At the LDA level, Cu2MnSiS3Se (No. 8) (at p = 5 GPa) shows a computed energy band gap of 0.40 eV.

According to MS-PBEl, HfZrAg (I4mm) has a mean density of states in a window of roughly ±0.2 eV centred on EF of 0.448 states/eV per atom and a mean magnitude of the group velocity on the Fermi surface of 4.476 10⁵ m/s.

At the HSE level, A15 V3Pt (Pm-3n) (at 1.5 GPa) shows a computed energy band gap of 0.00 eV. Measurements on V3Pt (A15, Pm-3n) at ambient pressure find a band gap of 0 eV (a metal, no gap).

According to GGA-PBEsol, AgCuBi (No. 139) (under uniaxial strain of +1.2% in the [100] direction) has a mean density of states in a window of roughly ±0.2 eV centred on EF of 0.434 states/eV per atom, a strain energy Es of 0.536 meV atom⁻¹ and a uniaxial stress σ (positive in tension) of 0.794 GPa.

According to WC, NaCl-type gallium monophosphide has an atomic volume of 16.8 Å^3/atom. When GaP (F-43m) is measured, the volume is 20.24 Å³/atom (diffraction).

According to rVV10, ZrTaNbMoS8 (No. 25) has a mean density of states in a window of roughly ±0.4 eV centred on EF of 0.492 states/eV per atom, a spin polarization around the Fermi energy of 12.78 % and a highest spin magnetic moment among all atomic sites of 0.410 Bohr magnetons.

At the r²SCAN+D3(BJ) level, silver tetrachloroaurate (No. 12) shows a ρ of 4.838 g cm⁻³, a mean nearest-neighbour distance of 2.356 Å, a lattice parameter a of 7.421 Å, a c lattice constant of 7.415 Å, a β angle of the conventional unit cell of 119.6 degrees and a mean bond length between the Cl site and its 2 nearest neighbours of 2.474 Å.

According to GGA-PBEsol, Pb2Si3O8 (No. 12) (remark: doubtful: it relaxed to a cell whose proportions differ from the given one's by over 8%) has an atomic volume of 12.5 Å^3/atom.